beta-silicon nitride (space group P63/m, no. 176) (+0.8% strain applied along the [0001] axis) was studied in HSE06@PBE, where its calculated smallest direct gap equals 5.845 eV. In experiments on unstrained Si3N4 (Fd-3m), the band gap is 4.85 eV (powder, soft X-ray emission and absorption).
orthorhombic tin dioxide (space group Fddd, no. 70) was studied in r²SCAN, where its calculated smallest direct gap equals 2.656 eV. Measurements on SnO2 (rutile, P42/mnm) find a band gap of 3.8 eV (powder, UV-vis-NIR diffuse reflectance).
Within HSE06@PBE, In6Ga2Te3Se5 (space group Pm) (-1% biaxial strain in the (001) plane) is found to have a calculated smallest direct gap of 0.970 eV.
Within r²SCAN, tetragonal SnHfSi2O8 (space group I-4m2, no. 119) (-3.6% biaxial strain in (001), no Poisson relaxation) is found to have a calculated smallest direct gap of 4.101 eV.
Within HSE03, orthorhombic Ti2N2O (space group Cmc21, no. 36) (+1% strain applied along the [100] axis) is found to have a calculated smallest direct gap of 3.075 eV.
Within GGA-PBEsol, rhombohedral cadmium titanate is found to have a calculated smallest direct gap of 2.903 eV. In the lab, CdTiO3 (R-3) shows a band gap of 3.98 eV (film, 125.07 nm, UV-Vis transmission).
A 2D sheet of PtSnS3Se (uniaxial Δa/a0 = +1.5%, with a the shortest lattice vector) was studied in PBE0@PBE, where its calculated smallest direct gap equals 3.120 eV.
Within HSEsol, monoclinic HfSi3O8 (space group C2/m, no. 12) is found to have a calculated smallest direct gap of 5.125 eV.
AlTaO4 (space group P-4m2) (at 4 GPa) was studied in GGA-PBE, where its calculated smallest direct gap equals 3.112 eV.
Ge2CO2 (space group I-4m2) (-0.8% biaxial strain in the (001) plane) was studied in HSE06@PBE, where its calculated smallest direct gap equals 2.798 eV.
monoclinic H4CaMgO4 (space group C2/m, no. 12) was studied in LDA+U, where its calculated smallest direct gap equals 4.171 eV.
hexagonal MgNaP (space group P63mc, no. 186) was studied in GGA-PBEsol, where its calculated smallest direct gap equals 0.828 eV.